First-principles data

Crystal & Space group & System & Theory & Remark & Result & experiment \\
\hline
aluminum nitride & Fm-3m, No. 225 & +2% uniaxial strain along [111], other dimensions held & SevenNet-l3i5 (machine-learned potential) & - & strain energy per atom 6.423 meV per atom; axial stress under uniaxial loading (tensile positive) 12.15 GPa & - \\
cubic strontium titanate & Pm-3m, No. 221 & +2% uniaxial strain along [110], other dimensions held & DFT (PBEsol) & without LO-TO splitting & ω$_{max}$(Γ) 522 cm^-1 & unstrained SrTiO3 (cubic perovskite, Pm-3m): highest zone-centre phonon = 546.1 cm⁻¹ (single crystal, 300 K, FTIR reflectivity) \\
trigonal tellurium & - & +2% biaxial strain in the (0001) plane, other dimensions held & r2SCAN meta-GGA & - & computed minimum direct band gap 0.692 eV & unstrained Te (P3121): band gap = 0.33 eV (0 K) \\
ordered Sc$_{0.75}$In$_{0.25}$N & Pmmm, No. 47 & +3% shear strain between [100] and [010] & WC & - & computed bandgap energy 0.60 eV & - \\
KLaHf$_2$O$_6$ & Fm-3m, No. 225 & - & DFT (PBE) & - & electron effective mass 4.01 m_0 & - \\
Sn$_2$HgSe$_3$ & P-3m1, No. 164 & - & optB86b-vdW & doubtful: it includes the strain energy of another functional's geometry & formation enthalpy -0.25 eV atom⁻¹ & - \\
α-quartz silica & - & -1% uniaxial strain along [0001] & MACE-MPA-0 (machine-learned potential) & - & volume per atom 13.3 A^3/atom & unstrained SiO2 (P3121): volume = 12.58 Å³/atom (diffraction) \\
ordered GaP$_{0.5}$As$_{0.5}$ & Cm, No. 8 & - & PBE+D3(BJ) & - & computed bandgap energy 0.99 eV & GaP0.5As0.5 (alloy, F-43m): band gap = 2.0 eV (300 K) \\
SrCaHf2O6 & I-42m & - & r2SCAN meta-GGA & - & orientationally averaged effective hole mass (harmonic average) 1.094 m_0 & - \\
WNb$_2$ & P-3m1, No. 164 & -0.5% biaxial strain in the (0001) plane & DFT (PBE) & without LO-TO splitting & ω$_{max}$(Γ) 213 cm^-1 & - \\
WMoO6 & Cmm2 & - & DFT (PBE) & - & longest O–X distance (X = first-shell neighbor) 1.811 Å & - \\
Pd$_3$Co$_3$GeSi$_2$ & P-6, No. 174 & no spin & r2SCAN meta-GGA & doubtful: it includes the strain energy of another functional's geometry & E − E(FM start) 218.2 meV per Co atom & - \\
cubic BaMoO$_3$ & - & - & AM05 & - & volume per atom 12.9 A^3/atom & - \\
KNa2PS4 & I-42m & - & HSE06@PBE & - & computed minimum direct band gap 3.771 eV & - \\
Cs$_2$SbCl$_6$ & I4$_1$/amd, No. 141 & -4.5% biaxial strain in the (100) plane & DFT (PBEsol) & doubtful & longest Cs–X distance (X = first-shell neighbor) 3.708 Å & - \\
Ti3CN2 & P-3m1 & +0.8% biaxial strain in the (0001) plane & DFT (PBEsol) & - & density of states within about 0.2 eV of the Fermi energy 0.393 states/eV per atom & - \\
ordered Sn$_{0.25}$Si$_{0.25}$Ge$_{0.5}$ & Cm, No. 8 & - & MACE-MPA-0 (machine-learned potential) & - & total energy minus that of the Cm configuration in which 61% of pairs are unlike 9.670 meV per atom & - \\
Co3Pd3In2Bi2 & Pmm2 & -1% biaxial strain in the (010) plane & DFT (PBEsol) & - & total magnetic moment per atom 0.26 μB per atom & - \\
ordered Mn$_3$Si$_{0.5}$Sn$_{0.5}$C & P4/mmm, No. 123 & on the lattice of Mn6GaSnC2 & rSCAN & - & density of states within about 0.2 eV of the Fermi energy 0.719 states/eV per atom; spin polarization near E$_F$ -35.27 %; maximum spin magnetic moment on a single atom 2.719 μ_B & - \\
Pd & Fm-3m & - & SCAN & - & elastic stiffness coefficient c$_{44}$ 65.60 GPa; VRH Poisson's ratio 0.397; aggregate compressional wave velocity V$_P$ 4.591 km s⁻¹; transverse elastic wave velocity in the polycrystal 1.897 km s⁻¹; elastic Debye temperature θ$_D$ 260.0 K & C44 = 71.37 GPa (single crystal, 293 K, ultrasonic), Poisson's ratio = 0.39 (polycrystal, 295 K), longitudinal speed of sound = 4.68 km/s (polycrystal), transverse speed of sound = 1900 m/s (fcc), Debye temperature = 275 K (fcc, 298 K, calorimetric) \\
Ti$_3$AlC & Pm-3m, No. 221 & - & DFT (PBE) & - & density of states within about 0.2 eV of the Fermi energy 0.609 states/eV per atom & - \\
bcc indium & - & - & DFT (PBEsol) & - & density of states within about 0.2 eV of the Fermi energy 0.471 states/eV per atom; mean Fermi speed 14.90 10⁵ m/s; elastic stiffness coefficient c$_{11}$ 42.19 GPa; elastic stiffness coefficient c$_{12}$ 45.30 GPa; elastic stiffness coefficient c$_{44}$ 10.89 GPa & - \\
ordered Ge$_{0.25}$Si$_{0.75}$O$_2$ & P-4, No. 81 & - & DFT (PBE) & - & computed minimum direct band gap 5.606 eV & - \\
In$_4$NAsSb$_2$ & R3m, No. 160 & - & rev-vdW-DF2 & - & computed bandgap energy 0.00 eV & - \\